Simulation summary

PET-OMat-S (machine-learned potential) predicts that tetragonal tungsten disilicide has a cell volume per atom of 14 Å^3/atom. Experiment gives it a volume of 13.48 Å³/atom (diffraction).

GGA-PBE gives In<sub>2</sub>GaAl<sub>3</sub>P<sub>6</sub> (Cm) (remark: doubtful: it includes the strain energy of another functional's geometry) a formation energy of -0.4 eV per atom.

PET-OMat-S (machine-learned potential) predicts that bismuth-IV (+0.75% biaxial strain in the (100) plane) has a cell volume per atom of 33 Å^3/atom. As measured, unstrained Bi (R-3m) has a volume of 35.39 Å³/atom (diffraction).

SCAN predicts that KH<sub>2</sub>PO<sub>3</sub>Te (Cm) (+2.4% uniaxial strain along [010], other dimensions held) has an electron effective mass of 0.63 m_e.

r²SCAN gives TiOsP (P-62m) an electronic density of states near the Fermi level (within about 0.2 eV) of 0.669 states/eV per atom.

GGA-PBEsol gives CrVBi<sub>2</sub> (P-3m1) (+1.6% biaxial strain in the (0001) plane) a lattice parameter along the a axis of 4.121 angstrom, a c-axis lattice parameter of 5.995 angstrom, a crystal density of 9.813 g/cm³, an avg. NN distance r<sub>NN</sub> of 2.806 angstrom, a min. Bi–1NN distance of 2.800 angstrom and a longest Bi–X distance (X = first-shell neighbor) of 2.824 angstrom.

MACE-MPA-0+D3(BJ) (machine-learned potential) predicts that beta-GaAlO<sub>3</sub> (+3.6% biaxial strain in the (010) plane) (remark: without LO-TO splitting) has a highest-frequency Γ mode without LO–TO splitting of 727 1/cm.

PET-OMat-S (machine-learned potential) gives NbSiC<sub>2</sub> (P6<sub>3</sub>mc) a G<sub>H</sub> of 77.72 GPa, an E<sub>Hill</sub> of 204.4 GPa, a second-order elastic constant C<sub>11</sub> of 327.1 GPa, a second-order elastic constant C<sub>12</sub> of 128.5 GPa, a second-order elastic constant C<sub>13</sub> of 83.69 GPa and a second-order elastic constant C<sub>33</sub> of 409.9 GPa.

MACE-MPA-0 (machine-learned potential) gives a 2D sheet of SnGeSe<sub>2</sub> (-1% uniaxial strain along a shortest lattice vector) an E(ε) − E(0) of 0.240 meV per atom and a uniaxial stress (tension positive) of -0.169 N/m.

GGA-PBEsol predicts that Ba<sub>2</sub>TaZrO<sub>6</sub> (P4/mmm) (at 7.5 GPa) has a lattice parameter along the a axis of 4.072 angstrom, a c-axis lattice parameter of 8.171 angstrom, a crystal density of 7.879 g/cm³, an avg. NN distance r<sub>NN</sub> of 2.192 angstrom, a min. O–1NN distance of 1.995 angstrom and a longest O–X distance (X = first-shell neighbor) of 2.090 angstrom.

GGA-PBEsol predicts that scandium niobate (P2<sub>1</sub>) (on the lattice of AlNbO4) has a directional harmonic mean hole mass ⟨1/m<sub>h</sub>*⟩⁻¹ of 1.664 m_e.

HSE06@PBE gives olivine magnesium orthosilicate a computed E<sub>g</sub> (direct) of 6.725 eV. As measured, Mg2SiO4 (Pnma) has a band gap of 8.8 eV (forsterite).

GGA-PBEsol predicts that Ce2NAs (P3m1) has a formation energy of -0.9 eV per atom.

DFT-LDA predicts that a 2D sheet of tin disulfide has a valence band maximum below the vacuum level of 6.9 eV.

GGA-PBEsol predicts that Y<sub>2</sub>ScGaAlN<sub>5</sub> (Cm) (+0.75% uniaxial strain along [100]) has a lattice parameter along the a axis of 10.48 angstrom, a length of lattice vector b of 3.191 angstrom, a c-axis lattice parameter of 7.932 angstrom, a crystal density of 5.498 g/cm³, an avg. NN distance r<sub>NN</sub> of 2.106 angstrom and a min. Ga–1NN distance of 1.967 angstrom.

GGA-PBEsol gives a 2D sheet of HfZrSe<sub>4</sub> (-2.4% uniaxial strain in its plane, at right angles to a shortest lattice vector) a lattice parameter along the a axis of 3.749 angstrom, a length of lattice vector b of 6.288 angstrom, an avg. NN distance r<sub>NN</sub> of 2.647 angstrom, a thickness between the outermost atoms of 3.187 angstrom, a min. Hf–1NN distance of 2.638 angstrom and a longest Hf–X distance (X = first-shell neighbor) of 2.660 angstrom.

MACE-MPA-0 (machine-learned potential) gives CdVO3 (P4mm) (remark: without LO-TO splitting) a highest-frequency Γ mode without LO–TO splitting of 766 1/cm.

DFT-LDA predicts that In<sub>2</sub>ClI (Amm2) (+3.6% biaxial strain in the (001) plane) has a cell volume per atom of 31 Å^3/atom.

GGA-PBEsol gives Pb<sub>2</sub>HfTiO<sub>6</sub> (P4/mmm) a lattice parameter along the a axis of 4.048 angstrom, a c-axis lattice parameter of 7.999 angstrom, a crystal density of 9.335 g/cm³ and an avg. NN distance r<sub>NN</sub> of 2.140 angstrom.

GLLB-SC predicts that SnGe<sub>3</sub>Se<sub>4</sub> (Pm) has an electron effective mass of 0.24 m_e.

SevenNet-0 (machine-learned potential) gives Zr<sub>6</sub>FeTe<sub>2</sub> (P-62m) a cell volume per atom of 21 Å^3/atom.

GGA-PBEsol gives strontium hafnate (Cmcm) (remark: without LO-TO splitting) a highest-frequency Γ mode without LO–TO splitting of 822 1/cm.

GGA-PBE gives Zr<sub>3</sub>Ge<sub>3</sub>N<sub>8</sub> (R3) (+0.8% biaxial strain in the (0001) plane) a cell volume per atom of 14 Å^3/atom.

MACE-MPA-0 (machine-learned potential) predicts that Ga<sub>5</sub>AsSb<sub>4</sub> (Imm2) (+1.5% uniaxial strain along [100]) has an E(ε) − E(0) of 1.331 meV per atom and a stress along the uniaxial loading direction (positive for tension) of 0.993 GPa.